First-principles data

K₃Mo₂Cl₉ (P6₃/m) by r²SCAN+U+rVV10 -> formation energy -1.73 eV per atom
FeRh₂Zn (P4/mmm) by DFT (r2SCAN) -> magnetic moment 0.00 μB per atom
PdClF (Pc) by r²SCAN+rVV10 -> magnetic moment 0.00 μB per atom
Sc4TiNi2Si (I4/mcm) by DFT-PBE -> volume 18.3 Å³ per atom
Rb₄Tl₄ZnO₅ (I4̄) by r²SCAN+rVV10 -> formation energy -0.99 eV per atom
NaCu₂P (Cmcm) by DFT (r2SCAN) -> formation energy -0.29 eV per atom
V4PdP5 (P63/mmc) by DFT (r2SCAN) -> formation energy -0.78 eV per atom
Zr2Co (I4/mcm), no spin by DFT (r2SCAN) -> bulk modulus 121 GPa; vs experiment: Zr2Co (tetragonal CuAl2-type, I4/mcm): bulk modulus 100 GPa (303 K, high-pressure synchrotron XRD)